DFT results

* La2TeI2 [R-3m]: vdW-DF3-opt2 mean atomic volume 37.8 A^3/atom
* Li₂PdS₂ [Cmc2₁, No. 36]: r²SCAN mean atomic volume 17.1 A^3/atom
* Cu₄O₃ [I4₁/amd, No. 141]: r²SCAN mean atomic volume 11.8 A^3/atom; vs experiment: volume 12.09 Å³/atom (diffraction)
* LaCoH₆ [R-3m, No. 166]: r²SCAN mean atomic volume 8.4 A^3/atom
* CsI [F-43m, No. 216]: PBE mean atomic volume 83.6 A^3/atom; vs experiment: CsI (Pm-3m): volume 47.62 Å³/atom (diffraction)
* Th(PO4)Br [P21/c]: r2SCAN+rVV10 mean atomic volume 16.0 A^3/atom
* PbHgO2 [C2/c]: r²SCAN mean atomic volume 21.1 A^3/atom
* HfVRhAl [F-43m, No. 216]: PBE mean atomic volume 16.1 A^3/atom